| formula | symmetry | system | lab value | method | remark | result |
|---|---|---|---|---|---|---|
| orthorhombic Zn₃AuPt₂TiHf₂ | Cmcm | (131)-oriented surface | - | GGA-PBEsol | - | surface energy γ 1.81 J m-2 |
| tetragonal CoFe₆V | I4/mmm | - | - | phonons alone in PBEsol, with the spins held in order, at 300 K | - | phonon contribution to the electrical resistivity at 300 K 15.83 micro-ohm cm; phonon-limited electron mean free path at 300 K 11.2 nm |
| rhombohedral Y₂O₃ (yttrium oxide) | R3̄c | temperature: 300, grain: 20 | Y2O3 (Ia-3): thermal conductivity = 14 W/(m K) (293 K) | r²SCAN | - | lattice contribution to the thermal conductivity at 300 K, maximized over direction (Boltzmann equation, r2SCAN functional) 13.74 W/m-K; mean κ_lat at 300 K with no phonon–isotope scattering (r2SCAN phonon BTE) 13.36 W/m-K; Γ_4ph/Γ_total of heat-carrying phonons at 300 K (r2SCAN, BTE) 3.3 %; Λ50 at 300 K (phonon BTE, r2SCAN) 92.7 nm; κ_lat along the a axis at 300 K from the phonon Boltzmann equation in r2SCAN 13.74 W/m-K; BTE-calculated b-direction phonon thermal conductivity κph at 300 K in r2SCAN 13.74 W/m-K |
| orthorhombic silicon disulfide | - | - | - | r2SCAN+rVV10 | - | net spin moment 0.00 μB/atom |
| La2InN3 | C2/c | - | - | r2SCANh | without LO-TO splitting | maximum zone-center phonon frequency (no LO-TO splitting) 728 cm-1 |
| MoO3 | P31c | - | MoO3 (Pnma): band gap = 2.9 eV (direct), density = 4.69 g/cm³ (298 K); MoO3 (orthorhombic alpha-MoO3, Pnma): smallest direct gap = 3.2 eV (nanostructure, diffuse reflectance spectroscopy) | HSE | - | calculated direct gap Eg^dir 4.05 eV; calculated band gap with SOC 3.81 eV; density 4.72 g cm⁻³; E_compound − E_competing phases 63 meV/atom |
| orthorhombic Zr₃MgO | Cmcm | - | - | phonons alone in r2SCAN, at 300 K | - | conduction-electron mean free path at 300 K calculated with r2SCAN plus any correction for spin-orbit interaction 3.9 nm; r2SCAN electron-phonon resistivity at 300 K, SOC-corrected where applicable 53.20 micro-ohm cm |
| monoclinic BaGa₂O₄ (barium gallate) | P2₁ | - | - | r²SCAN | - | maximum longitudinal piezoelectric stress coefficient 0.83 C/m²; highest longitudinal piezoelectric charge constant 10.2 pC/N; largest g33 over all crystal orientations 103.7 mV m/N; maximum shear piezoelectric coefficient 14.4 pC/N; hydrostatic piezoelectric strain constant 3.8 pC/N; highest piezoelectric coupling k² for thickness-longitudinal vibration 5.9 % |
| wurtz-stannite CdLi₂GeO₄ | - | - | - | a calculation of effective masses (r2SCAN on HSE06's structure, without spin-orbit coupling) | - | separation ΔE between the top valence band and the next lower band at the hole band edge 0.00 eV |
| TaBeB | I41md | - | - | r²SCAN | - | density 11.27 g cm⁻³; E_compound − E_competing phases -85 meV/atom; E_coh 6.71 eV per atom; electronic density of states at the Fermi level N(EF) 0.04 per eV per atom |
| tetragonal Ca₅IBr₄F₅ | P4/n | - | - | r2SCAN+rVV10 | - | calculated bandgap 5.46 eV |
| trigonal Tc₃Mo₂Nb | P3̄m1 | (213̄2)-oriented surface | - | r2SCAN+rVV10 | - | E_vac − EF 4.23 eV |
| GeSeS | I212121 | (011) surface | - | r²SCAN | - | surface energy γ 0.45 J m-2 |
| orthorhombic Ra₂SiO₄ | Pnma | - | - | r²SCAN | - | average sound velocity vm 2.46 km s⁻¹; fastest elastic wave speed in any crystal direction 4.42 km s⁻¹; minimum sound velocity over all directions 1.94 km s⁻¹; acoustic impedance Z (polycrystal) 30.7 MRayl; amorphous limit of the lattice thermal conductivity at 300 K from the Cahill model 0.67 W/m-K |
| orthorhombic CoAsO₄ | Cmmm | - | - | r²SCAN | - | mean atomic volume 8.9 Å³ per atom |
| rhombohedral Co₄Ge₃Sb₆Se₃ | R3̄ | (022̄1)-oriented surface, ISPIN = 1 | - | r²SCAN | - | surface energy γ 0.88 J m-2 |